Task: estimate the r²SCAN result for orthorhombic Zn2CdO3 (Immm, no. 71) (remark: doubtful).
Answer: mean distance to the closest neighbouring atom 1.899 Å, b 4.687 Å, c-axis lattice parameter 10.74 Å and average distance from the Zn site to the atoms in its nearest-neighbour shell 1.809 Å

Q: What does MACE-MPA-0 (machine-learned potential) give for Sr2LaTaO6 (R-3)?
A: The bulk modulus B0 is 118 GPa.

Q: What does r²SCAN give for C49 titanium disilicide (Cmcm, no. 63)?
A: The unit-cell edge length a is 3.528 Å, the b is 13.51 Å, the c-axis lattice parameter is 3.564 Å, the mass density is 4.066 g/cm³, the mean distance to the closest neighbouring atom is 2.489 Å and the shortest Si–neighbor distance in the first coordination shell is 2.380 Å.
Experiment gives it a density of 3.85 g/cm³ (C49, X-ray). Experiment gives TiSi2 (Cmcm) a = 3.55, b = 13.49, c = 3.55 Å (film, X-ray diffraction, on the paper's own axes).

Task: estimate the r²SCAN result for rhombohedral CaAl2As2 (R-3m, no. 166) (remark: without LO-TO splitting).
Answer: maximum zone-center phonon frequency (no LO-TO splitting) 430 cm-1

Task: estimate the r²SCAN result for orthorhombic SrPb4Se2S3 (Immm, no. 71).
Answer: mean S–neighbor distance (6 nearest neighbors) 3.021 Å

Q: What does GGA-PBEsol give for CdAl4P4Se (R3m)?
A: The formation energy per atom is -0.55 eV per atom.

Task: estimate the r²SCAN result for hexagonal MnFe (P-6m2, no. 187).
Answer: elastic-constant Debye temperature TD 665.1 K

Task: estimate the r2SCAN+D4 result for CdHg4Zn3S8 (P3m1).
Answer: reciprocal of the direction-averaged inverse hole effective mass 0.336 m0

Task: estimate the HSE result for rhombohedral Ag3VS3Se (R3m, no. 160).
Answer: unit-cell edge length a 8.754 Å, c-axis lattice parameter 10.29 Å, mass density 4.011 g/cm³ and mean distance to the closest neighbouring atom 2.334 Å

Q: What does PET-OMAD-S (machine-learned potential) give for rhombohedral La2PSe (R-3m, no. 166)?
A: The volume per atom is 27.3 Å³/atom.

Task: estimate the HSE result for orthorhombic Hf2MnN (Cmcm, no. 63).
Answer: volume per atom 15.8 Å³/atom

Q: What does AFQMC give for WZ aluminum arsenide?
A: The cohesive energy is 3.899 eV per atom.
In experiments on AlAs (zincblende, F-43m), the cohesive energy is 4 eV per atom.

Task: estimate the TM result for trigonal Y3Sb2Te (P-3m1, no. 164).
Answer: volume per atom 28.9 Å³/atom

Q: What does SevenNet-l3i5 (machine-learned potential) give for tetragonal WAg2Cu (P4/mmm, no. 123) (remark: without LO-TO splitting)?
A: The maximum zone-center phonon frequency (no LO-TO splitting) is 228 cm-1.

Q: What does r2SCAN+D3(BJ) give for monoclinic TiSnS2Se2 (Pm, no. 6) (at 6 GPa)?
A: The average DOS within approximately ±0.2 eV of the Fermi level is 0.191 states/eV per atom.

Q: What does DFT-LDA give for WMo2AlC2 (P63/mmc)?
A: The average DOS within approximately ±0.4 eV of the Fermi level is 0.662 states/eV per atom.

Task: estimate the GGA-PBEsol result for monoclinic thallium hexafluoroantimonate (C2/m, no. 12) (biaxial ε∥ = -1%, (001) plane) (remark: without LO-TO splitting).
Answer: maximum zone-center phonon frequency (no LO-TO splitting) 614 cm-1

Q: What does r2SCAN+SOC give for monoclinic La2HfZrGe2 (C2/m, no. 12)?
A: The average DOS within approximately ±0.4 eV of the Fermi level is 1.173 states/eV per atom.

Q: What does r²SCAN give for cubic HfTaNbIr (F-43m, no. 216)?
A: The formation energy per atom is -0.47 eV per atom.

Task: estimate the GGA-PBEsol result for NaLi2LaSb2 (P-3m1) (remark: doubtful: the gap is so narrow that the bands may be inverted).
Answer: reciprocal of the direction-averaged inverse hole effective mass 0.336 m0

Task: estimate the GGA-PBEsol result for titania-B.
Answer: bulk modulus B0 194 GPa
In the lab, TiO2 (rutile, P42/mnm) shows a bulk modulus of 210 GPa (298 K).

Q: What does optB88-vdW give for tetragonal ZrZn2Si (P4/mmm, no. 123) (lattice fixed to that of TiZn2Si)?
A: The average DOS within approximately ±0.2 eV of the Fermi level is 0.235 states/eV per atom and the average Fermi velocity is 8.583 10⁵ m/s.

Task: estimate the DFT-LDA result for tetragonal RuPtCuAl3 (I4/mmm, no. 139).
Answer: average DOS within approximately ±0.4 eV of the Fermi level 0.253 states/eV per atom

Task: estimate the r2SCAN+D3(BJ) result for orthorhombic MgZnGeO4 (Cmc2_1, no. 36).
Answer: average electronic part of the relative permittivity 3.844 and zero-frequency electronic refractive index (directional average) 1.961

Q: What does rVV10 give for LaIBr2 (Cmc21) (-1% uniaxial strain along [100]) (remark: without LO-TO splitting)?
A: The maximum zone-center phonon frequency (no LO-TO splitting) is 161 cm-1.

Q: What does evGW0@r2SCAN give for monoclinic Cu2Ga2Se3S (C2, no. 5)?
A: The computed smallest valence-to-conduction band gap at the same k-point is 1.110 eV.
Experimentally, CuGaS0.5Se1.5 (alloy, I-42d) has a band gap of 1.87 eV (experimental value quoted from Samanta).

Task: estimate the r²SCAN result for alpha-strontium metasilicate (C2/c, no. 15) (biaxial ε∥ = +1.6%, (100) plane).
Answer: volume per atom 15.2 Å³/atom
Experiment gives unstrained SrSiO3 (C2/c) a volume of 14.92 Å³/atom (293 K, diffraction).

Task: estimate the DFT-LDA result for TiGe2O6 (P-31m).
Answer: bulk modulus B0 248 GPa

Task: estimate the optB88-vdW result for calcio-olivine (C2S).
Answer: computed band gap Eg 4.22 eV

Q: What does DSH give for brownmillerite Sr2In2O5 (+1.6% axial strain in the [100] direction)?
A: The computed band gap Eg is 3.54 eV.

Q: What does DFT-LDA give for monoclinic Cs3KAu2AsP (Pm, no. 6)?
A: The volume per atom is 31.2 Å³/atom.

Q: What does optB86b-vdW give for monoclinic Hg3SSe2 (Cc, no. 9)?
A: The computed band gap Eg is 0.00 eV.